Calculated properties

Q: What does DFT-PBEsol give for TmLa2O4I [P4/mmm]?
A: The E_form is -3.10 eV atom⁻¹.

Task: estimate the HISS result for Ti3Cr2 [R-3m] (on the lattice of Ti3Mo2) (remark: without LO-TO splitting).
Answer: ω_max(Γ) 310 cm^-1

Q: What does DFT-HSE06 give for CsRbPbZn2S4 [Cm]?
A: The calculated bandgap energy is 2.34 eV.

Q: What does DFT-PBEsol give for CdZn3O4 [Pmm2]?
A: The Voigt–Reuss–Hill shear modulus is 31.97 GPa, the Young's modulus (Voigt–Reuss–Hill average) is 88.80 GPa, the polycrystalline Poisson's ratio ν (Hill average) is 0.389, the polycrystalline longitudinal sound velocity is 5.370 km/s and the transverse wave speed cT in a polycrystalline solid is 2.292 km/s.

Task: estimate the vdW-DF result for V2MnIr2Ru [I4mm].
Answer: total magnetic moment per atom 0.59 μ_B/atom

Task: estimate the PBEsol+U result for ZrMn2O6 [P-31m] (remark: not the ground state).
Answer: max. atomic spin moment ms 3.014 Bohr magnetons

Q: What does BEEF-vdW give for VO2(R)?
A: The volume is 10.1 Å3/atom.
In the lab, it shows a volume of 9.77 Å³/atom (diffraction).

Task: estimate the DFT-r2SCAN result for IrRh2Pt [I-4m2] (remark: without LO-TO splitting).
Answer: ω_max(Γ) 219 cm^-1

Q: What does PET-OMat-S+D3(BJ) (machine-learned potential) give for BaCu2Te2 [I4/mmm] (remark: doubtful: the cell is unstable against strain in DFT)?
A: The elastic modulus C11 is 93.08 GPa, the elastic modulus C12 is 29.34 GPa, the elastic modulus C13 is 35.29 GPa, the elastic modulus C33 is 77.74 GPa and the elastic modulus C44 is -125.7 GPa.

Task: estimate the DFT-r2SCAN result for Ba2Ag2CoO2Se2 [I4/mmm] (remark: doubtful: it relaxed to a cell whose proportions differ from the given one's by over 8%).
Answer: total magnetic moment per atom 0.33 μ_B/atom

Q: What does r2SCAN+D3(BJ)-ATM give for ilmenite-type ZnTiO3 [R-3] (+2.25% uniaxial strain along [0001])?
A: The lowest ω_opt(Γ) (< 0 if imaginary) is 133.9 cm^-1, the average electronic part of the relative permittivity is 5.282, the n_avg (long-wavelength limit, mean over directions) is 2.298 and the double refraction (ne − no) is -0.204.

Q: What does DFT-HSE06 give for ZrTi2GeO8 [I-4] (on the lattice of Hf2ZrGeO8)?
A: The calculated lowest direct bandgap is 3.787 eV.

Task: estimate the DFT-PBEsol result for RbHI2 [I4/mcm] (on the lattice of CsHI2) (remark: without LO-TO splitting).
Answer: ω_max(Γ) 867 cm^-1

Task: estimate the DFT-HSE06 result for Gd3KNa2S6 [C2/m].
Answer: transverse wave speed cT in a polycrystalline solid 2.598 km/s and θD from the mean sound velocity 294.8 K

Q: What does DFT-PBEsol give for AgAuSn [I4mm] (remark: doubtful: the k-mesh, or the interpolation on it, may be too coarse)?
A: The average DOS within approximately ±0.2 eV of the Fermi level is 0.295 states/eV per atom and the avg. Fermi velocity vF is 9.914 10⁵ m/s.

Task: estimate the PET-OMat-S (machine-learned potential) result for AlB2PAs2 [Imm2] (+3.6% uniaxial strain along [010]) (remark: without LO-TO splitting).
Answer: ω_max(Γ) 641 cm^-1

Task: estimate the DFT-HSE06 result for PdSn2 [Fm-3m] (-1.5% uniaxial strain along [001]).
Answer: volume 22.6 Å3/atom
In experiments on unstrained PdSn2 (I41/acd), the volume is 21.37 Å³/atom (diffraction).

Q: What does mBEEF give for YScAl2O6 [R-3]?
A: The volume is 11.8 Å3/atom.

Task: estimate the r2SCAN+D3(BJ) result for InGaTe2 [P3m1] (-1.2% biaxial strain in the (0001) plane).
Answer: lowest ω_opt(Γ) (< 0 if imaginary) 16.03 cm^-1

Task: estimate the DFT-r2SCAN result for SrLaO4 [Cm] (+2.25% biaxial strain in the (100) plane).
Answer: εzz (z normal to the (100) plane) -2.327 %

Q: What does DFT-PBEsol give for Sr2Ni2Si5Ge [Amm2] (at 6 GPa)?
A: The lowest ω_opt(Γ) (< 0 if imaginary) is 115.9 cm^-1.

Task: estimate the TM result for TiSe3 [P21/m] (+3.6% shear strain between [010] and [100]).
Answer: average DOS within approximately ±0.2 eV of the Fermi level 0.112 states/eV per atom

Q: What does LC-ωPBE give for Sb2Se2Te [R3m] (+2.4% uniaxial strain along [1-100])?
A: The calculated lowest direct bandgap is 4.348 eV.

Task: estimate the DD-PBE0 result for WO3 [Pm-3m] (+3.6% biaxial strain in the (111) plane, other dimensions held).
Answer: calculated lowest direct bandgap 2.244 eV
When unstrained WO3 (P21/c) is measured, the smallest direct gap is 3.5 eV (direct optical gap, photoelectrochemical).

Q: What does DFT-HSE06 give for Sc2YAl2N5 [R3m] (-1.5% biaxial strain in the (0001) plane)?
A: The calculated lowest direct bandgap is 2.026 eV, the strain energy Es is 8.104 meV atom⁻¹ and the half-trace of the in-plane stress tensor (compression negative) is -8.305 GPa.

Q: What does DD-RSH-CAM give for Ba2PbF6 [Immm]?
A: The calculated bandgap energy is 8.85 eV.

Q: What does DFT-HSE06 give for Mg3Sc2Os [P4/mmm]?
A: The volume is 21.3 Å3/atom.

Task: estimate the DFT-PBEsol result for KAuO2 [Cmcm] (-1.5% biaxial strain in the (001) plane) (remark: without LO-TO splitting).
Answer: ω_max(Γ) 610 cm^-1

Q: What does DFT-PBEsol give for NbRu4Mo [P-6m2] (on the lattice of NbW4Mo)?
A: The directionally averaged bare plasma frequency is 4.103 eV, the bare in-plane plasma frequency ωp,ab is 3.644 eV, the Drude plasma energy ħω_p along the c axis is 4.894 eV, the orientationally averaged ρλ figure of merit is 14.58 10⁻¹⁶ Ω m², the ab-plane ρ × λ is 17.05 10⁻¹⁶ Ω m² and the c-axis resistivity–mean free path product is 11.31 10⁻¹⁶ Ω m².

Q: What does DFT-PBEsol give for KRhO2 [R3m]?
A: The E_form is -1.10 eV atom⁻¹.

Task: estimate the r2SCAN+D3(BJ)-ATM result for HfSe2 [P2_1/c] (remark: doubtful).
Answer: static dielectric constant 22.4
Experiment gives HfSe2 (CdI2 type, P-3m1) a static permittivity of 38.2 (in the basal plane, 298 K, infrared reflectance).

Task: estimate the DFT-HSE06 result for CoCuIn3 [P3m1] (remark: doubtful: it includes the strain energy of another functional's geometry).
Answer: E_form 0.08 eV atom⁻¹